HSE06@PBE run on Mo2S3Se, sheet, +0.75% uniaxial strain along a shortest lattice vector finished: calculated smallest direct gap = 2.110 eV
RPBE run on ordered AlP0.25As0.75 in #6 finished: calculated smallest direct gap = 1.775 eV
DFT-PBE run on Zr4HfO10 in R-3m, +2% biaxial strain in the (0001) plane finished: calculated smallest direct gap = 3.860 eV
HSE06@PBE run on high tridymite (silica), -0.8% uniaxial strain parallel to [0001] finished: calculated smallest direct gap = 7.181 eV; vs lab value: unstrained SiO2 (P42/mnm): optical gap 8.75 eV (single crystal, 290 K, optical absorption threshold)
GW (G0W0 from PBE) run on cubic CaTiO3 in Pm-3m finished: calculated smallest direct gap = 3.877 eV; vs lab value: CaTiO3 (orthorhombic perovskite, Pnma): smallest direct gap 3.5 eV (Gamma-Gamma, approximate)
HSE06@PBE run on sodium beryllium sulfide Na2Be3S4 in #187, -1.2% biaxial strain parallel to (0001) finished: calculated smallest direct gap = 3.409 eV
HSE06@PBE run on wurtzite silicon carbide finished: calculated smallest direct gap = 5.070 eV; vs lab value: SiC (3C, F-43m): smallest direct gap 6.0 eV (298 K)
PBE+D4 run on arsenic trisulfide, 2D sheet finished: calculated smallest direct gap = 2.196 eV
r²SCANh run on niobium oxide arsenate in #9 finished: calculated smallest direct gap = 3.257 eV
optB88-vdW run on Sn4ZrSe10 in P-3m1, on the lattice of Sn4GeSe10 finished: calculated smallest direct gap = 0.714 eV
PBE+D3(BJ) run on rock-salt SrTe in Fm-3m, +2.4% uniaxial strain along [001], other dimensions held finished: calculated smallest direct gap = 2.552 eV; vs lab value: unstrained SrTe (Fm-3m): smallest direct gap 3.6 eV (optical spectroscopy)
DFT-r2SCAN run on actinium nitride in #186, biaxially strained by +1.5% in the (0001) plane, cell otherwise fixed finished: calculated smallest direct gap = 0.992 eV
DFT-PBE run on GeO7SiY2 in #6, +1% biaxial strain parallel to (001) finished: calculated smallest direct gap = 4.203 eV
DFT-PBEsol run on barium zinc fluoride in #36, -0.5% uniaxial strain parallel to [100] finished: calculated smallest direct gap = 4.708 eV
PBE0+D3(BJ)-ATM run on Ba3SnTi2O9 in P4/mmm finished: calculated smallest direct gap = 4.091 eV
HSE06@PBE run on GeSi2 in #44, -0.8% biaxial strain parallel to (001) finished: calculated smallest direct gap = 1.662 eV